DFT results

Formula & Space group & Case & experiment & Theory & Remark & Total magnetic moment per atom [μB per atom] \\
\hline
K$_{2}$Mn$_{2}$Si$_{2}$O$_{7}$ & P$\bar{3}$1m, #162 & - & - & r²SCAN & - & 0.00 \\
La$_{2}$CoTiO$_{6}$ & P4/mmm, #123 & - & - & RPBE & doubtful & 0.07 \\
RuCo & R$\bar{3}$m, #166 & - & - & r²SCAN & - & 0.00 \\
AgCrF$_{5}$ & P2$_{1}$/c, #14 & - & - & PBE+U & - & 0.29 \\
CsCl-type HgMn & - & - & - & r²SCAN & - & 0.00 \\
CrVO$_{3}$ & R3, #146 & - & - & PBE+rVV10L & - & 0.46 \\
CdV$_{2}$P$_{4}$O$_{14}$ & P$\bar{1}$, #2 & - & - & PBE+U & - & 0.19 \\
Sn$_{2}$VS$_{4}$Se$_{2}$ & - & 2D sheet & - & GGA-PBE & - & 0.11 \\
VHI & P6$_{3}$/mmc, #194 & - & - & AM05 & - & 1.00 \\
FePt3Ni2 & P2/m & - & - & r²SCAN & - & 1.01 \\
EuCO$_{3}$ (europium(II) carbonate) & R3m, #160 & at 12 GPa & - & LAK & - & 1.40 \\
Fe3Ni20B6 & Fm-3m & - & - & GGA-PBE & - & 0.44 \\
Pt$_{2}$NiSb$_{2}$ & Ibam, #72 & - & - & GGA-PBE & - & 0.00 \\
Ta$_{6}$V$_{3}$Co$_{3}$C$_{2}$ & Imm2, #44 & - & - & GGA-PBE & - & 0.03 \\
Ni$_{2}$ZnPb & Fm$\bar{3}$m, #225 & with the lattice vectors of Ni$_{2}$ZnGe & - & r²SCAN & - & 0.00 \\
TaFeGe & P$\bar{6}$2m, #189 & moments aligned ferromagnetically & - & LDA & - & 0.00 \\
BaMnSO$_{2}$ & P4/mmm, #123 & - & - & LDA & - & 0.00 \\
L21 Co$_{2}$FeSi & - & - & saturation moment per atom = 1.492 μB (L2_1 Heusler, 5 K, SQUID magnetometry) & LAK & - & 1.50 \\
rhombohedral bismuth ferrite & R3c, #161 & under uniaxial strain of -3% in the [1$\bar{1}$00] direction, other dimensions fixed & BiFeO3 (perovskite): saturation moment per atom = 0.01 μB (in a saturating field, 5 K, weak ferromagnetism of canted antiferromagnet, epitaxial film, SQUID magnetometry) & GGA-PBEsol & - & 0.00 \\
CrNiO$_{3}$ & R$\bar{3}$, #148 & - & - & r²SCAN & - & 0.80 \\
Mn$_{3}$SnN & R$\bar{3}$m, #166 & - & Mn3SnN (perovskite, Pm-3m): saturation moment per atom = 0.396 μB (ferromagnetic, per Mn atom) & GGA-PBE & - & 0.00 \\
MnPt3 & P4/mmm & on the lattice of MnZn3 & unstrained MnPt3 (Cu3Au type, Pm-3m): saturation moment per atom = 1.01 μB (0 K, ordered state) & vdW-DF2 & - & 0.00 \\
NaEuTl2 & P4/mmm & - & - & GGA-PBEsol & - & 1.78 \\
Sr$_{3}$VO$_{4}$ & Pm$\bar{3}$m, #221 & - & - & GGA-PBEsol & - & 0.00 \\